formula & symmetry & system & functional & remark & calculated band-gap energy [eV] & experimental value \\
\hline
VTaO4 & P-4m2 & - & PBE & doubtful: the gap is so narrow that the bands may be crossed or inverted & 0.13 & - \\
CuPt-ordered GaAlAs$_2$ & - & +2% biaxial strain in the (0001) plane & PBE+D3(BJ) & - & 0.44 & - \\
MgSiO3 & R3c & +3% uniaxial strain along [0001], other dimensions held & HSE06@PBE & - & 6.40 & unstrained MgSiO3 (enstatite, Pbca): band gap = 8.8 eV (300 K, normal-incidence specular reflectance) \\
Zr$_3$NbN$_4$ & Cmmm & +3.38% shear strain between [001] and [010] & WC & - & 0.00 & - \\
SnO2 & P3221 & - & HSE06@PBE & - & 3.28 & SnO2 (P42/mnm): band gap = 3.6 eV (n-type) \\
SrGe$_2$Si$_2$ & P$\bar{3}$m1 & - & rSCAN & - & 0.00 & - \\
Na$_2$SeO & P$\bar{6}$m2 & at 5 GPa & PBE & - & 0.29 & - \\
CuScCl$_2$Br$_2$ & Cm & - & PBEsol0 & - & 2.83 & - \\
CaZnO$_2$ & P$\bar{4}$m2 & +1.5% biaxial strain in the (001) plane & PBEsol & - & 0.97 & - \\
TiMo$_2$NbS$_8$ & P3m1 & +1% biaxial strain in the (0001) plane & PBE+D3(BJ) & - & 0.00 & - \\
Sb$_2$SeTe$_2$ & - & two-dimensional (2D) nanosheet, +1.5% biaxial strain in its plane & HSE06@PBE & - & 1.12 & - \\
TiAl$_2$ & Cmmm & - & LDA & - & 0.00 & - \\
Al$_2$NP & P3m1 & +6.75% shear strain between [0001] and [1-100] & r²SCAN & - & 0.00 & - \\
TiTaSiGe & Pmmm & +2.25% biaxial strain in the (001) plane, other dimensions held & LDA & - & 0.00 & - \\
TiPtNi$_2$Si$_4$ & Pm & +1.6% biaxial strain in the (001) plane, other dimensions held & PBE & - & 0.00 & - \\
wurtzite aluminium arsenide & - & - & GW (G₀W₀@PBE) & - & 2.40 & AlAs (zincblende, F-43m): band gap = 2.23 eV (0 K) \\
Al$_5$P$_2$As$_3$ & Imm2 & - & r2SCAN+D3(BJ) & - & 1.76 & - \\
thorium tritelluride & - & two-dimensional (2D) nanosheet & HSE06 & - & 1.43 & - \\
WMoS$_2$Se$_2$ & P$\bar{3}$m1 & - & PBE+D3(BJ) & - & 0.31 & WMoS2Se2 (alloy, P63/mmc): optical gap = 1.74 eV (nanostructure, UV-Vis absorbance) \\
Ni$_4$GeSi$_3$ & R3 & +3.6% shear strain between [11-20] and [0001] & PBEsol & - & 0.00 & - \\
TiZn & Pm$\bar{3}$m & at 9 GPa & r²SCAN & - & 0.00 & - \\
K$_2$AuF$_4$ & C2/m & started as C2/m & PBE & - & 0.00 & - \\
In$_2$AlP$_3$ & I$\bar{4}$m2 & - & PBE0@PBE & - & 2.57 & - \\
LaYAl2O6 & Imm2 & - & LDA (VWN) & - & 4.08 & - \\
zinc diiodide & - & two-dimensional (2D) nanosheet & r²SCAN & - & 3.31 & - \\
WTiSi2 & Pmm2 & +1% biaxial strain in the (001) plane & PBEsol & - & 0.00 & - \\
Sc$_3$AlB$_2$N$_6$ & Amm2 & - & LDA & - & 0.39 & - \\
Ru$_2$TaSn & Fm$\bar{3}$m & on the lattice of Ru2FeSn & PBE & - & 0.00 & - \\
ScCd$_3$ & Fm$\bar{3}$m & at 3 GPa & r²SCAN & - & 0.00 & - \\
Mn6InSb & P-6m2 & spins ferromagnetic & WC & - & 0.00 & - \\
GeCSi10 & Cm & +2.25% shear strain between [010] and [001] & r²SCAN & - & 0.15 & - \\
β-FeB & Pnma & spins ferromagnetic & revPBE & - & 0.00 & FeB (Pnma): band gap = 0 eV (a metal, no gap) \\